Formula; Space group; System; Functional; Remark; Result; experimental value
Al3InO6; Cm, #8; neutral oxygen monovacancy (V_O) (next to 3 Al), 30-atom cell, from the pure elements; RPBE; doubtful: it includes the strain energy of another functional's geometry; defect formation energy 6.2 eV; -
wurtzite SiGe (11-20); -; 3.9 Å film, hydrogen-capped; GGA-PBEsol; -; ionization potential 5.5 eV; -
Al3Cu2 (10-11); R-3m, #166; 7.3 Å film; GGA-PBE; -; surface energy 1.0 J/m²; -
ZnSiO3; Imm2, #44; nitrogen at the oxygen position (N_O) (site 4 of 4), 1 in 18; LDA; -; "net spin moment of the cell 1 μB; largest spin moment on one atom 0.736 μB"; -
BN; P-6m2, #187; -; r²SCAN+rVV10; doubtful: it includes the strain energy of another functional's geometry; energy of formation -1.5 eV per atom; BN (phase not stated): formation enthalpy = -254.1 kJ/mol (298 K)
MoW (010); Cmmm, #65; 13.5 Å film; r²SCAN; -; density of states within about 0.2 eV of the Fermi level 0.597 states/eV per atom; -
Ta2PdSe5; Cmcm, #63; sheet, 2 layers; PBE+D3(BJ); -; cleavage energy 0.5 J/m²; -
AlGaNAs; P3m1, #156; neutral arsenic antisite on the gallium site (As_Ga), 36-atom cell; PBE+D3(BJ); -; density of states within about 0.4 eV of the Fermi level 0.098 states/eV per atom; -
4H-SiC (10-10); -; 5.4 Å film, hydrogen-capped; PBE0@PBE; -; ionization potential 6.1 eV; -
MoN; P3m1, #156; neutral oxygen at an interstitial site (O_i), 36-atom cell, Mo-rich; LDA; doubtful: it includes the strain energy of another functional's geometry; defect formation energy 3.3 eV; -
In2CTe; R3m, #160; neutral carbon monovacancy (V_C), 28-atom cell, from the pure elements; GGA-PBE; -; defect formation energy -1.7 eV; -
Ti5CN4 (010); Immm, #71; 8.5 Å film; GGA-PBE; -; work function 3.1 eV; -
InAl3AsSb3 (11-20); R3m, #160; 17.3 Å film; rev-vdW-DF2; -; ionization potential 4.8 eV; -
CdZn2Mg3O6 (10-10); P31m, #157; 10.0 Å film; PBE+D3; -; electron affinity 4.2 eV; -
Hf9Ta3In10; C2/m; -; r²SCAN; doubtful: it includes the strain energy of another functional's geometry; energy of mixing from Ta6In5 and Hf6In5 in the P63/mmc structure -19.25 meV/atom; -
WSSe; R3m, #160; sheet, 2 layers; LDA; -; calculated smallest direct gap 1.369 eV; WSSe (alloy, P63/mmc): optical gap = 1.77 eV (1 layer, micro-photoluminescence peak)
Ti2STe3; -; sheet; LAK; -; work function 4.8 eV; -
HgMgI4; P21/m, #11; neutral magnesium monovacancy (V_Mg), 24-atom cell, from the pure elements; PET-OMat-S+D3(BJ) (machine-learned potential); -; defect formation energy 4.0 eV; -
InKS2 (11-20); R-3m, #166; 5.8 Å film; LDA; doubtful: it includes the strain energy of another functional's geometry; surface energy 0.6 J/m²; -
ThCr2Si2-type Pd2BaAs2 (100); -; 6.8 Å film; PW91; doubtful: it includes the strain energy of another functional's geometry; surface energy 0.8 J/m²; -
Mg2Ag4Ge2Te7S; P1, #1; -; GGA-PBEsol; -; energy of formation -0.2 eV per atom; -
Hf2SnBaO6; Pmm2, #25; -; GGA-PBEsol; -; "lattice constant a 4.134 Å; lattice constant b 8.261 Å; lattice constant c 4.154 Å; density 8.299 g/cm³; mean distance to the nearest neighbour 2.154 Å; mean distance from Hf to its 6 nearest neighbours 2.080 Å"; -
AgCoSi4; R-3m, #166; neutral native silver interstitial (Ag_i), 24-atom cell, from the pure elements; GGA-PBEsol; -; defect formation energy 0.5 eV; -
bct C (101); I4/mmm, #139; 6.5 Å film, hydrogen-capped; r²SCAN+D4; -; calculated band gap 2.7 eV; bulk C (phase not stated): band gap = 5.47 eV (300 K)
Pt2GeSi; Pmma, #51; -; PET-OMAD-S (machine-learned potential); without LO-TO splitting; top optical phonon 339 cm⁻¹; -
Mo3WN4 (11-20); P-6m2, #187; 4.3 Å film; GGA-PBEsol; -; surface energy 2.8 J/m²; -
Hg2K (110); Imma, #74; 10.8 Å film; r²SCAN; -; work function 2.7 eV; -
Co; -; (110) film, about 9 Å thick, with Pd for the outermost Co; GGA-PBE; -; net moment 1.3 μB per atom; -
Ti2BC; P21/m, #11; -; PET-OMat-S (machine-learned potential); -; "shear modulus (Hill average) 135.2 GPa; Young's modulus (Hill average) 331.8 GPa"; -
cotunnite-type CaH2; -; -; GGA-PBE; -; volume 12 Å³ per atom; volume = 12.25 Å³/atom (150 K, diffraction)
zircon-type LuPO4 (110); I41/amd, #141; 7.2 Å film; GGA-PBEsol; -; "mean distance to the nearest neighbour 1.664 Å; distance between the film's outermost nuclei 6.618 Å; shortest distance between two atoms 1.539 Å"; -
SnMg2GeO6; Cm, #8; -; GGA-PBEsol; -; volume 12 Å³ per atom; -